Computed values

[r2SCAN meta-GGA] LaFe2P2 in I4/mmm, at 6 GPa: mean atomic volume = 15.1 Å^3/atom
[HSE06 hybrid DFT] BaCoAsO6 in P312, trigonal, on the lattice of BaRhAsO6 (remark: without LO-TO splitting): highest optical phonon frequency at Γ = 706 cm^-1
[GGA-PBEsol] AlBP2 in P-4m2, at 4 GPa: lowest ω_opt(Γ) (< 0 if imaginary) = 170.0 cm^-1
[PET-OMat-S (machine-learned potential)] intermetallic CrIr3 in Pm-3m, cubic, -1.5% biaxial strain in the (110) plane: mean atomic volume = 13.6 Å^3/atom
[r2SCAN meta-GGA] MgZnO2 (magnesium zinc oxide) in P-4m2, tetragonal, at 4.5 GPa: mean atomic volume = 11.5 Å^3/atom
[HSE06 hybrid DFT] In2AlGaN2Sb2 in Pm, monoclinic: lowest ω_opt(Γ) (< 0 if imaginary) = 33.36 cm^-1
[HSE06 hybrid DFT] Cr4Mg in I4/m: lowest ω_opt(Γ) (< 0 if imaginary) = 157.1 cm^-1
[DFT-LDA] InGaPAs in R3m, rhombohedral, -4.5% biaxial strain in the (0001) plane (remark: without LO-TO splitting): highest optical phonon frequency at Γ = 381 cm^-1
[r2SCAN meta-GGA] intermetallic MoPd in Pmma, orthorhombic (remark: without LO-TO splitting): highest optical phonon frequency at Γ = 217 cm^-1
[r2SCAN meta-GGA] zinc-blende magnesium selenide in F-43m, cubic, +0.75% biaxial strain in the (111) plane: mean phonon thermal conductivity κph at a temperature of 300 K = 27.21 W m-1 K-1, phonon thermal conductivity perpendicular to the c-axis at 300 K = 27.48 W m-1 K-1, κL along the c axis at 300 K = 26.68 W m-1 K-1, directionally averaged lattice thermal conductivity at 300 K without isotope scattering = 30.32 W m-1 K-1
[MACE-MPA-0 (machine-learned potential)] BaSi2 in P4332, -1% biaxial strain in the (111) plane (remark: without LO-TO splitting): highest optical phonon frequency at Γ = 319 cm^-1 [measured: BaSi2 (orthorhombic, Pnma): highest zone-centre phonon = 486 cm⁻¹ (film, Raman microscopy)]
[MACE-MPA-0 (machine-learned potential)] intermetallic ScAgGa2 in P4/mmm, tetragonal: mean atomic volume = 18.0 Å^3/atom
[HSE06 hybrid DFT] Ta4ZnAlN2 (tantalum zinc aluminum nitride) in P-6m2, hexagonal: density of states within about 0.2 eV of the Fermi energy = 0.303 states/eV per atom
[WC+SOC] intermetallic Zr4NiCu3 in P4/mmm, tetragonal: calculated bandgap = 0.00 eV
[HSEsol] GaB2NAs2 in P3m1: calculated minimum direct band gap = 0.770 eV
[r2SCAN meta-GGA] Y2CoCuC (yttrium cobalt copper carbide) in P4/mmm, tetragonal: intrinsic resistivity at 300 K = 16.6 μΩ·cm
[GGA-PBEsol] LiTl2AlCl6 (lithium thallium aluminum chloride) in Fm-3m, cubic: mean atomic volume = 22.6 Å^3/atom
[MS2] Y2AlSi2 (yttrium aluminum silicide) in Immm, orthorhombic, +1% biaxial strain in the (001) plane: calculated bandgap = 0.00 eV
[GGA-PBEsol] MgZn5S3Se3 in P3m1, trigonal: mean atomic volume = 21.3 Å^3/atom
[GGA-PBEsol] NaIrF6 (sodium iridium fluoride) in R-3, rhombohedral, +3% uniaxial strain along [1-100] (remark: doubtful: two programs disagree under PBEsol): mean atomic volume = 16.7 Å^3/atom
[HSE06 hybrid DFT] intermetallic CdLaY in Cmcm, orthorhombic: density of states within about 0.2 eV of the Fermi energy = 0.657 states/eV per atom
[PBEsol+D3(BJ)] H2InI3Br2 in P1, triclinic (remark: doubtful): electron effective mass = 0.64 mₑ
[DFT-LDA] CdHfN2 in R-3m, -1.6% biaxial strain in the (0001) plane: calculated bandgap = 1.74 eV
[HISS] RhAlCu4 in P4/mmm: density of states within about 0.2 eV of the Fermi energy = 0.267 states/eV per atom
[r2SCAN meta-GGA] La2YScO6 (lanthanum yttrium scandium oxide) in R3, rhombohedral: harmonic mean of the directional hole effective masses = 1.551 mₑ, max. Γ phonon freq. (computed cell) = 577.6 cm^-1, excess enthalpy over a mechanical mixture of R-3 LaScO3 and R-3 LaYO3 = 6.525 meV atom⁻¹
[PET-MAD-S 1.6 (machine-learned potential)] W2ZnO4 (tungsten zinc oxide) in Fd-3m, cubic, -1.5% biaxial strain in the (111) plane: strain energy = -0.108 meV atom⁻¹, avg. in-plane stress (+ = tension) = 0.067 GPa
[r2SCAN meta-GGA] K2S2O5 in P21/m: mean atomic volume = 17.6 Å^3/atom [measured: volume = 17.50 Å³/atom (diffraction)]
[r2SCAN meta-GGA] MgSnF6 in C2/m: lowest ω_opt(Γ) (< 0 if imaginary) = -42.10 cm^-1, average high-frequency dielectric constant = 1.956, polarization-averaged long-wavelength refractive index = 1.399
[N12] Cu2InGaTe4 (copper indium gallium telluride) in I-42m, tetragonal: mean atomic volume = 28.5 Å^3/atom
[GGA-PBEsol] intermetallic Mg2ScAu in F-43m, cubic: density of states within about 0.2 eV of the Fermi energy = 0.488 states/eV per atom, Fermi-surface average of vF = 3.851 10⁵ m/s, Hill-averaged shear modulus GH = 36.83 GPa, Hill-averaged Young's modulus = 94.87 GPa, elastic stiffness constant C11 = 94.67 GPa, elastic stiffness constant C12 = 64.38 GPa
[GGA-PBEsol] Mg3SSe2 in Immm, orthorhombic, +2% biaxial strain in the (001) plane (remark: without LO-TO splitting): highest optical phonon frequency at Γ = 255 cm^-1
[TM] TiCu2Ir in Pmm2 (remark: doubtful: it includes the strain energy of another functional's geometry): formation energy from the elements = -0.28 eV per atom